HfSiO (P4/nmm, #129), (100) face, film 8.2 angstroms in thickness | DFT (PBE) | work function 4.43 eV
B19 MoPt, (100) face, film 6.7 angstroms in thickness | DFT (PBE) | work function 5.14 eV
Ag (Fm-3m), (111) surface, 12.0 Å film | DFT (PBE) | work function 4.43 eV [measured: work function = 4.46 eV ((111) face)]
aluminum, (311) surface slab, thickness ≈ 11 Å, Ti substituted for the outermost Al | DFT (PBEsol) | work function 3.66 eV
LiIr (P6̄m2, #187), (112̄0) face, film 7.9 angstroms in thickness | DFT (PBEsol) | work function 3.58 eV
tetragonal Ba-122 (I4/mmm, #139), (101) face, film 3.7 angstroms in thickness | DFT (PBEsol) (remark: doubtful) | work function 4.31 eV [measured: BaFe2As2 (122-type iron arsenide, I4/mmm): work function = 1.8 eV ((001) face, photoemission spectroscopy)]
MoRuN₂ (P6₃/mmc, #194), (112̄0) face, film 5.7 angstroms in thickness | DFT (PBEsol) | work function 4.43 eV
Co₂Cu₃ (Immm, #71), (001) face, film 6.1 angstroms in thickness | DFT (PBE) | work function 4.73 eV
WNbO4 (Cmmm), (010) surface, 10.6 Å film | DFT (PBEsol) | work function 4.66 eV
niobium subcarbide (P3̄m1, #164), (112̄0) face, film 6.3 angstroms in thickness | DFT (PBE) | work function 3.35 eV
IrCoAl₂, (110) surface slab, thickness ≈ 8 Å, Ag substituted for the outermost Al | DFT (PBEsol) | work function 4.91 eV
tetragonal lanthanum dicarbide (I4/mmm, #139), (001) face, film 13.1 angstroms in thickness | DFT (PBEsol) | work function 4.10 eV
MnPd₄Zn (P2₁/m, #11), (010) face, film 8.3 angstroms in thickness | DFT (PBE) (remark: not the ground state) | work function 4.56 eV
CoCu (P-6m2), (11-20) surface, 8.6 Å film | DFT (PBEsol) | work function 4.58 eV
CoPt, (112̄0) surface slab, ~8 Å thick ({110} of the parent cubic lattice) | r2SCAN meta-GGA | work function 4.77 eV
Na₂CdPb (F4̄3m, #216), (110) face, film 8.0 angstroms in thickness | DFT-LDA | work function 2.82 eV
Pd2AuSn2 (P3m1), (11-20) surface, 8.9 Å film | WC | work function 4.52 eV
FeB-type titanium monosilicide (Pnma, #62), (100) face, film 9.7 angstroms in thickness | DFT (PBEsol) | work function 3.01 eV
WGe2 (I4/mmm), (100) surface, 11.6 Å film | DFT (PBE) | work function 4.74 eV
CuSnO₂ (P4mm, #99), 2D sheet, 3-layer | PBE+U | work function 5.22 eV
titanium diselenide, 2D sheet | optB88-vdW | work function 5.53 eV
TaAl12, (001) film, about 8 Å thick, with Ti for the outermost Al | PW91 | work function 3.66 eV
ThPd₂Si₂ (I4/mmm, #139), (100) face, film 4.2 angstroms in thickness | DFT-LDA | work function 4.48 eV
GeBiSbTe₄ (R3m, #160), 2D sheet, 2-layer | HSE06 hybrid DFT (remark: doubtful: the step to a band edge, which was taken from another method's bands, may not hold here) | work function 5.46 eV
Ti₂CO (R3̄m, #166), (112̄0) face, film 6.0 angstroms in thickness | RPBE | work function 2.87 eV
titanium mononitride, (110) face, film 7.4 angstroms in thickness | PW91 | work function 2.77 eV [measured: TiN (Fm-3m): work function = 4.7 eV]
Hf₂VS₄Se₂ (Cm, #8), 2D sheet, 1 layer thick | DFT-LDA (remark: doubtful) | work function 5.91 eV
Ti₂CN (P4/mmm, #123), (110) face, film 10.7 angstroms in thickness | optB88-vdW | work function 3.80 eV
FeCo2 (P-6m2), (11-20) surface, 7.3 Å film | DFT (PBEsol) | work function 4.32 eV
Ag2In (R-3m), (11-20) surface, 7.8 Å film | DFT (PBE) | work function 4.07 eV
AuIn₄ (Ccce, #68), (110) face, film 11.4 angstroms in thickness | DFT (PBEsol) | work function 3.90 eV
YSn₃ (Pm3̄m, #221), (111) face, film 13.3 angstroms in thickness | DFT-LDA | work function 4.04 eV